CsPb(CO3)F (P-6m2): theory against experiment

### Volume
| source | value | notes |
|---|---|---|
| PBEsol+SOC | 17.74 Å³/atom | calculated |
| vdW-DF2 | 19.37 Å³/atom | calculated |
| r2SCAN | 18.08 Å³/atom | calculated |
| WC | 17.64 Å³/atom | calculated |
| LDA | 16.71 Å³/atom | calculated |
| SevenNet-l3i5 (machine-learned potential) | 18.78 Å³/atom | calculated |
| SevenNet-0+D3(BJ) (machine-learned potential) | 18.28 Å³/atom | calculated |
| PBEsol | 17.74 Å³/atom | calculated |
| r2SCAN-L | 18.09 Å³/atom | calculated |
| SevenNet-0 (machine-learned potential) | 18.73 Å³/atom | calculated |
| PET-OMat-S (machine-learned potential) | 18.83 Å³/atom | calculated |
| HSE06 | 18.33 Å³/atom | calculated |
| PBEsol0 | 17.54 Å³/atom | calculated |
| lab | 18.35 Å³/atom | 293 K, diffraction |

### Lattice constant c
| source | value | notes |
|---|---|---|
| HSE06 | 4.997 Å | calculated |
| r2SCAN | 4.983 Å | calculated |
| lab | 5.107 Å | - |
| lab | 5.116 Å | single crystal, 213 K, single-crystal X-ray diffraction |